Computed values

CdHg3S2Te2 [Cmm2] was studied in Stillinger-Weber (force field), where its mean atomic volume equals 29 Å3/atom.
Within r²SCAN, AgSn [P-6m2, hexagonal] (on the lattice of AgAl) is found to have a lowest q = 0 optical phonon frequency ν_opt (minus sign if imaginary) of 97.93 cm⁻¹.
NbWMo2S8 [Pmm2, orthorhombic] (-2% uniaxial strain along [100]) was studied in GFN1-xTB (tight binding), where its mean atomic volume equals 17 Å3/atom.
Within PET-OMat-S (machine-learned potential), Si2SSe3 [C2] (remark: without LO-TO splitting) is found to have a highest-frequency Γ mode without LO–TO splitting of 500 cm⁻¹.
Nb2WMoSe8 [Pmm2] (-0.75% uniaxial strain along [001]) was studied in r2SCAN+D3(BJ), where its a-axis length equals 3.390 angstrom, its unit-cell edge length b equals 12.87 angstrom, its unit-cell parameter c equals 5.812 angstrom, its ρ_calc equals 7.187 g cm⁻³, its ⟨dNN⟩ equals 2.541 angstrom and its distance from tungsten to the closest atom in its first coordination shell equals 2.520 angstrom.
Pb2Zn2S3Se [P3m1, trigonal] was studied in rev-vdW-DF2 (remark: doubtful: it includes the strain energy of another functional's geometry), where its formation enthalpy equals -0.6 eV per atom.
Zn2TiSnO6 [C2/m, monoclinic] was studied in PBEsol, where its electron effective mass m* equals 0.36 m_0.
AlBN2 [R3m, rhombohedral] (+0.5% biaxial strain in the (0001) plane) was studied in PBE, where its a-axis length equals 2.880 angstrom, its unit-cell parameter c equals 14.04 angstrom, its ρ_calc equals 3.248 g cm⁻³, its ⟨dNN⟩ equals 1.653 angstrom, its distance from aluminum to the closest atom in its first coordination shell equals 1.819 angstrom and its distance from aluminum to the furthest atom in its first coordination sphere equals 1.888 angstrom.
Cs2Al2Br3Cl3 [Fmm2, orthorhombic] was studied in PBEsol, where its calculated VBM–CBM gap equals 1.3 eV.
Within PBE, MnCo [Pm-3m, cubic] is found to have a Debye temperature from elastic constants of 521.7 K.
NdOBr [P4/nmm, tetragonal] was studied in PBEsol (remark: not the ground state), where its a-axis length equals 3.978 angstrom, its unit-cell parameter c equals 7.415 angstrom, its ρ_calc equals 6.798 g cm⁻³ and its ⟨dNN⟩ equals 2.595 angstrom. Experimentally, NdOBr (P4/nmm) has a = 4.01, c = 7.6 Å (PbFCl type).
Within PBEsol, Au2Mg [I4/mmm, tetragonal] (remark: without LO-TO splitting) is found to have a highest-frequency Γ mode without LO–TO splitting of 234 cm⁻¹.
Within PBEsol+D3, LiInOTe [Pmm2, orthorhombic] is found to have a N(E) within ~0.2 eV of EF of 0.228 states/eV per atom and an average vF of 4.691 10⁵ m/s.
Within PBE+D3(BJ), GeSiN2 [R3m] (-1% biaxial strain in the (0001) plane) is found to have a strain energy per atom of 3.739 meV/atom and a mean in-plane stress (negative in compression) of -4.450 GPa.
Within r²SCAN, NaLiAg2In4S8 [C2, monoclinic] (+1.5% biaxial strain in the (001) plane) is found to have a calculated VBM–CBM gap of 1.6 eV.
Ba2TiSnO6 [Fm-3m, cubic] (+0.75% biaxial strain in the (110) plane) was studied in PBE, where its ε(0) equals 41.
Al3PAs2 [I-4m2, tetragonal] was studied in r2SCAN+rVV10, where its GH equals 46.77 GPa, its VRH Young's modulus equals 118.1 GPa, its c11 equals 154.7 GPa, its c12 equals 32.32 GPa and its c13 equals 61.52 GPa.
half-Heusler ScAuSn [F-43m, cubic] was studied in GW (G0W0@PBE) (remark: doubtful: the gap is so narrow that the bands may be crossed or inverted), where its calculated VBM–CBM gap equals 0.1 eV.
Within PET-OMat-S (machine-learned potential), AlTaO4 [Pbcn, orthorhombic] (-2% biaxial strain in the (100) plane) is found to have a strain energy per atom of 10.33 meV/atom and a mean in-plane stress (negative in compression) of -8.342 GPa.
Within PBE, Hf4ZrN5 [I4/mmm, tetragonal] is found to have a N(E) within ~0.2 eV of EF of 0.308 states/eV per atom.
Ag3Zn [Pm-3m, cubic] was studied in AM05, where its lowest q = 0 optical phonon frequency ν_opt (minus sign if imaginary) equals 116.9 cm⁻¹.
Within vdW-DF-cx, an isolated sheet of VSnS4 (remark: doubtful) is found to have a magnetic moment per atom of 0.1 μB per atom.
MgAg [R-3m, rhombohedral] (-4.5% biaxial strain in the (0001) plane) was studied in LDA, where its perpendicular strain ε⊥ along the (0001) normal equals 2.977 %.
Within PBE, Se [P3121, trigonal] (-1.2% biaxial strain in the (0001) plane) is found to have a calculated Eg^dir of 0.368 eV. Measurements on unstrained Se (P3221) find a smallest direct gap of 1.95 eV (at an unstated temperature).
Within PET-MAD-S 1.6 (machine-learned potential), TaWMoN3 [P3m1, trigonal] (+1% biaxial strain in the (0001) plane) is found to have a strain energy per atom of 3.614 meV/atom and a mean in-plane stress (negative in compression) of 5.526 GPa.
A sheet of HfSeO (+2% biaxial strain in its plane) was studied in CHGNet 0.3.0+D3(BJ) (machine-learned potential) (remark: without LO-TO splitting), where its highest-frequency Γ mode without LO–TO splitting equals 362 cm⁻¹.
Zr2Nb2CrC5 [R-3m, rhombohedral] was studied in revPBE (remark: doubtful), where its N(E) within ~0.2 eV of EF equals 0.596 states/eV per atom.
Within PET-OMat-S (machine-learned potential), YbC6 [P63/mmc] (remark: without LO-TO splitting) is found to have a highest-frequency Γ mode without LO–TO splitting of 1486 cm⁻¹. Experimentally, YbC6 (P63/mmc) has a highest zone-centre phonon of 1515 cm⁻¹ (stage-1 graphite intercalation compound, 300 K, micro-Raman).
CaVO2Se [Amm2, orthorhombic] was studied in PBE, where its formation enthalpy equals -1.9 eV per atom.
Within r²SCAN, Cd4CCl4 [I4/mmm] is found to have a mean atomic volume of 19 Å3/atom.
Within LDA, MnFeF4 [Cmmm, orthorhombic] is found to have a maximum site-projected spin moment of 4.370 μB.
Within PBEsol, VNiI2F [C2/m, monoclinic] is found to have a ρ_calc of 6.016 g cm⁻³, a ⟨dNN⟩ of 2.337 angstrom, an a-axis length of 7.908 angstrom, a unit-cell edge length b of 7.374 angstrom, a unit-cell parameter c of 7.350 angstrom and an angle between the a and c axes of the conventional cell of 99.85 degrees.